Calculated properties

| formula | space group | case | theory | volume [Å³ per atom] | experiment |
|---|---|---|---|---|---|
| ordered CsLi$_{2}$P$_{0.5}$Sb$_{0.5}$ | Pmm2 | - | r2SCAN+D4 | 28.3 | - |
| TiSiC$_{2}$ | P6$_{3}$mc | - | GGA-PBEsol | 11.5 | - |
| V$_{2}$W | I4/mmm | - | rev-vdW-DF2 | 14.1 | - |
| Zn2SnPbSb4 | I-4 | - | r²SCAN | 32.3 | - |
| Sn3S2Se4 | Cm | +1% biaxial strain in the (001) plane | rVV10 | 26.2 | - |
| TiTaCu | P4/nmm | - | PET-OMat-S (machine-learned potential) | 15.7 | - |
| Ga$_{3}$AsN$_{2}$ | P3m1 | - | GGA-PBEsol | 14.7 | - |
| AlZr3 | P-6m2 | - | MS-PBEl | 22.0 | AlZr3 (Pm-3m): volume 21.18 Å³/atom (diffraction) |
| NbCu3 | Pm-3m | - | WC | 13.3 | - |
| BaCa2P2 | P-3m1 | -1.5% uniaxial strain along [11-20] | rev-vdW-DF2 | 30.7 | - |
| BaPdAg$_{2}$ | R$\bar{3}$m | - | r2SCAN+SOC | 26.0 | - |
| PdTeO$_{4}$ | C2/c | - | PET-OMAD-S (machine-learned potential) | 16.5 | - |
| NbZrCN | R3m | - | OFR2 | 11.6 | - |
| PbO$_{2}$ | I4$_{1}$/amd | ε$_{biax}$ = +3% in the (100) plane | PET-MAD-S 1.6 (machine-learned potential) | 16.7 | unstrained PbO2 (P42/mnm): volume 13.87 Å³/atom (diffraction) |
| hexagonal Pd$_{2}$Ge | P$\bar{6}$2m | - | HSE | 14.9 | - |
| ordered In$_{0.5}$Ga$_{0.5}$P$_{0.75}$As$_{0.25}$ | Cmm2 | - | GGA-PBEsol | 23.3 | - |